First-principles data

C7H8Se (space group P21) by r2SCAN+D3(BJ)+SOC → cell volume per atom 10.6 Å³ per atom
D024 ZrPd3 (space group P63/mmc) by MACE-MPA-0 (machine-learned potential) → cell volume per atom 16.4 Å³ per atom; vs measured: volume 15.74 Å³/atom (diffraction)
Zn6Mg2Cs2As3P3 (space group C2), C2 atomic arrangement with 73% mixed pairs by PBEsol → cell volume per atom 22.5 Å³ per atom
BiScPb2O6 (space group R-3), ε_[0001] = -0.75%, uniaxial by SevenNet-l3i5+D3(BJ) (machine-learned potential) → cell volume per atom 14.2 Å³ per atom
Cu3Nb (space group Fm-3m) by WC → cell volume per atom 12.9 Å³ per atom
BaCaRu2O6 (space group Pmn21) by r²SCAN → cell volume per atom 12.2 Å³ per atom
LaTaO4 (space group Pbca), +2.4% biaxial strain in the (001) plane by HSE06 → cell volume per atom 14.2 Å³ per atom; vs measured: unstrained LaTaO4 (Pbca): volume 13.66 Å³/atom (diffraction)
Hg3MgS2Se2 (space group Fmm2) by HSE06 → cell volume per atom 26.9 Å³ per atom
TiTaSi3C5 (space group Cm), ε_[001] = -1%, uniaxial by PET-OMAD-S (machine-learned potential) → cell volume per atom 11.6 Å³ per atom
C9H7P3 (space group P-1) by r2SCAN+D3(BJ) → cell volume per atom 13.1 Å³ per atom
GaLa2Te (space group Cmcm) by PET-MAD-S 1.6 (machine-learned potential) → cell volume per atom 31.3 Å³ per atom
Ga2BPAs2 (space group Imm2) by r2SCAN+D3(BJ) → cell volume per atom 18.5 Å³ per atom
Mo4Ti3 (space group I4/mmm), 5 GPa by EAM (force field) → cell volume per atom 15.9 Å³ per atom
Sc2GeO4 (space group Fd-3m) by r²SCAN → cell volume per atom 13.2 Å³ per atom
TiTa2SiC4 (space group P3m1) by r2SCAN+SOC → cell volume per atom 12.9 Å³ per atom
Ga3In2Sb5 (space group Cm) by r²SCAN → cell volume per atom 31.3 Å³ per atom
Pt3TcO6 (space group Cmmm), ε_biax = +3% in the (010) plane by PET-MAD-S 1.6 (machine-learned potential) (remark: doubtful: it relaxed to a cell whose proportions differ from the given one's by over 8%) → cell volume per atom 11.7 Å³ per atom
Ni3GeTe2 (space group P63/mmc) by vdW-DF3-opt2 → cell volume per atom 18.0 Å³ per atom
CuPd2Zr3 (space group Cmmm) by PBEsol → cell volume per atom 17.6 Å³ per atom
Hg3BeS4 (space group P-43m), 2 GPa by HSE06 → cell volume per atom 21.9 Å³ per atom
RhZnTe (space group F-43m), ε_biax = +2.4% in the (110) plane by PBEsol → cell volume per atom 19.0 Å³ per atom
CuPd (space group R-3m) by PBEsol → cell volume per atom 13.1 Å³ per atom; vs measured: CuPd (Pm-3m): volume 13.34 Å³/atom (diffraction)
AgC5N6H3 (space group P21/c), ε_[001] = -1.2%, uniaxial by r²SCAN → cell volume per atom 10.8 Å³ per atom; vs measured: unstrained AgC5N6H3 (P21/c): volume 10.72 Å³/atom (273 K, diffraction)
rock-salt HgO (space group Fm-3m), at 8 GPa by PBEsol → cell volume per atom 13.5 Å³ per atom; vs measured: HgO (Imm2) at ambient pressure: volume 16.13 Å³/atom (diffraction)
Fe6InGaB (space group P-6), spins ferromagnetic by BEEF-vdW → cell volume per atom 12.7 Å³ per atom
body-centered cubic metallic silver, 2.5 GPa by PBEsol → cell volume per atom 16.4 Å³ per atom; vs measured: Ag (Fm-3m) at ambient pressure: volume 17.06 Å³/atom (diffraction)
InCr (space group P4/nmm) by LDA (remark: not the ground state; doubtful) → cell volume per atom 16.3 Å³ per atom
C6H14Te5 (space group C2), 3 GPa by r2SCAN+D3(BJ) → cell volume per atom 12.3 Å³ per atom
Bi3Sn3Pd (space group I4mm) by HSE06 → cell volume per atom 26.9 Å³ per atom
CaCu5-type lanthanum pentanickel (space group P6/mmm) by PBEsol → cell volume per atom 13.7 Å³ per atom; vs measured: volume 14.46 Å³/atom (diffraction)
Hf6P3Se4S2 (space group C2/m) by r2SCAN+D3(BJ) → cell volume per atom 21.3 Å³ per atom
CuPt12Fe3 (space group P4/mmm) by PBEsol (remark: not the ground state) → cell volume per atom 14.3 Å³ per atom